Calculated properties

Within DFT (PBEsol), a (11$\bar{2}$0) slab of AlBiO$_3$ [No. 148] (d$_{slab}$ = 10.1 Å) is found to have an ionization energy of 5.9 eV.
Within DFT (PBE), a (001) slab of monoclinic HfO$_2$ (d$_{slab}$ = 7.9 Å) is found to have an electron affinity of 2.9 eV. In the lab, HfO2 (phase not stated) shows an electron affinity of 2.7 eV.
Within DFT (PBEsol), Ba$_4$TiFeTa$_2$O$_{12}$ [No. 139] is found to have a heat of formation of -3.0 eV/atom.
Within DFT (PBEsol), a (001) slab of ZrTi$_2$N$_3$ [No. 71] (d$_{slab}$ = 9.3 Å) is found to have an electronic density of states near the Fermi level (within about 0.2 eV) of 0.360 states/eV per atom.
The (010) surface of CaSn [Cmcm] (11.5 Å film) was studied in MACE-MPA-0 (machine-learned potential), where its surface energy γ equals 0.4 J/m^2.
A (001) slab of Ag (d$_{slab}$ = 6.1 Å) was studied in DFT (PBEsol), where its average nearest-neighbor distance equals 2.841 Å, its slab thickness between the outermost nuclei equals 3.982 Å and its minimum atomic pair distance r$_{min}$ equals 2.841 Å.
Cr substituting for Mo (Cr(Mo)) in trigonal HfMoSe3Te [P3m1] (1 in 4) was studied in rev-vdW-DF2 (remark: doubtful), where its lattice constant a equals 3.471 Å, its cell parameter along the c axis equals 13.38 Å, its mean dopant-site bond length (CN = 6) equals 2.508 Å and its volumetric strain based on volume per atom equals -0.874 %.
Mn substituting for Ti in rock-salt TiC [Fm-3m] (1 in 16) was studied in DFT (PBEsol), where its electronic density of states near the Fermi level (within about 0.4 eV) equals 0.190 states/eV per atom, its spin polarisation in the vicinity of the Fermi level equals 5.72 %, its total spin moment per cell equals 2.429 μB and its maximum local spin moment equals 1.960 μB.
Within rev-vdW-DF2, a 2D sheet of SnO$_2$ [No. 186] (3-layer) is found to have an average electron effective mass of 0.28 m0.
A neutral missing chlorine atom in LiCl [No. 71] ((110)-oriented, in-plane biaxial strain of -2%, supercell size 32 atoms) was studied in HSE06@PBE, where its computed widest DOS gap near the Fermi level E$_F$ equals 4.543 eV, its computed HOMO-LUMO gap equals 1.651 eV, its total spin moment per cell equals 1 μB and its maximum local spin moment equals 0.016 μB. Experiment gives undoped LiCl (rock salt, Fm-3m) a band gap of 9.4 eV (mostly low-temperature values).
Within DFT-LDA, a (0001) film of GeO2 (about 10 Å thick, with S for the outermost O) is found to have an electron affinity of 4.2 eV.
A neutral tellurium interstitial in Mo$_2$SeTe$_3$ [No. 156] (24-atom supercell) was studied in HSE06@PBE (remark: doubtful: the cells may differ in a second way, such as a distortion that only some of them made, so their differences needn't come from the stated change), where its computed widest DOS gap near the Fermi level E$_F$ equals 0.842 eV and its computed HOMO-LUMO gap equals 0.842 eV.
A (010) slab of clinosafflorite (CoAs$_2$) (d$_{slab}$ = 8.7 Å) was studied in DFT (PBEsol), where its electron work function equals 5.0 eV.
A (11$\bar{2}$0) slab of NiFe [No. 187] (d$_{slab}$ = 3.7 Å) was studied in DFT (PBEsol), where its surface energy γ equals 2.6 J/m^2.
Within rev-vdW-DF2, vanadium substituting for titanium in 1T-TiS$_2$ [No. 164] (1-in-9 doping, with +1% equibiaxial strain parallel to (0001)) is found to have a lattice constant a of 3.417 Å, a cell parameter along the c axis of 5.605 Å, a mean dopant-site bond length (CN = 6) of 2.389 Å and a volumetric strain based on volume per atom of -0.371 %.
A (11$\bar{2}$0) slab of YAlInN$_3$ [No. 156] (d$_{slab}$ = 9.7 Å) was studied in r²SCAN0, where its computed minimum direct band gap equals 2.295 eV.
Within DFT (PBEsol), the (110) surface of Fe2CoPd [P4/mmm] (3.8 Å film) is found to have an electronic density of states near the Fermi level (within about 0.2 eV) of 0.923 states/eV per atom and a maximum local spin moment of 2.886 μB.
Within DFT (PBEsol), a (100) slab of Mg$_3$Zn$_2$O$_5$ [No. 12] (d$_{slab}$ = 8.6 Å) is found to have an average nearest-neighbor distance of 1.978 Å, a slab thickness between the outermost nuclei of 7.593 Å and a minimum atomic pair distance r$_{min}$ of 1.891 Å.
Within DFT (PBE), the (001) surface of Fe3Ni4 [C2/m] (17.4 Å film) is found to have an electron work function of 4.6 eV.
Within DFT (PBE), a neutral missing nitrogen atom (site 2 of 2) in ZrTiN$_2$O [No. 9] (30-atom supercell) is found to have a mean radial displacement of the defect's first coordination shell (positive outward) of 0.108 Å and a greatest distance moved by any host atom of 0.143 Å.
Within HSE06@PBE, AlSe [No. 12] is found to have a computed minimum direct band gap of 2.812 eV.
Within MACE-MPA-0 (machine-learned potential), Li$_4$H$_8$O$_4$IBr$_2$Cl [No. 6] is found to have a G$_H$ of 10.78 GPa, a polycrystalline Young's modulus (Hill) of 27.97 GPa, an ω$_{max}$(Γ) of the simulation cell of 3424 cm-1, an isotropic Poisson ratio (VRH) of 0.297, a longitudinal sound velocity v$_l$ (polycrystalline) of 3.854 km s⁻¹ and a S-wave velocity of the polycrystalline material of 2.072 km s⁻¹.
A (110) slab of Co$_2$AgCu [No. 99] (d$_{slab}$ = 5.7 Å) was studied in DFT (PBE), where its magnetic moment per atom equals 0.9 μB per atom.
Within DFT (PBEsol), a (010) slab of TiGe$_2$ [No. 71] (d$_{slab}$ = 5.3 Å) is found to have a surface energy γ of 1.6 J/m^2.
Within DFT (PBE), a neutral niobium interstitial in Ti$_3$NbAl$_2$C$_2$ [No. 156] (32-atom supercell) is found to have a greatest distance moved by any host atom of 3.336 Å.
Within DFT (PBE), WCrSi$_4$ [No. 65] (remark: doubtful) is found to have an electronic density of states near the Fermi level (within about 0.2 eV) of 0.115 states/eV per atom.
A (10$\bar{1}$0) slab of ZnO (d$_{slab}$ = 5.7 Å) was studied in DFT-LDA, where its ionization energy equals 6.3 eV. Experiment gives it an ionisation energy of 8 eV ((10-10) face).
Within DFT (PBEsol), a neutral missing gallium atom (site 2 of 2) in GaAlP$_2$ [No. 1] (32-atom supercell) is found to have a maximum local spin moment of 0.180 μB.
Within hybrid DFT (HSE06), a (010) slab of In$_2$GaAsSb$_2$ [No. 44] (d$_{slab}$ = 20.2 Å) is found to have an ionization energy of 4.9 eV.
Within revPBE+D3(BJ), a 2D sheet of CdCl$_2$ [No. 166] (2-layer) is found to have a computed band gap of 3.9 eV. As measured, bulk CdCl2 (R-3m) has a band gap of 6.4 eV (single crystal, near-normal-incidence reflectance).
The (11-20) surface of TaInS2 [P-6m2] (6.6 Å film) was studied in DFT (PBEsol), where its electron work function equals 4.3 eV.
Within DFT (PBEsol), Cu$_3$In$_2$AlO$_6$ [No. 12] is found to have a V/N of 12 Å^3/atom.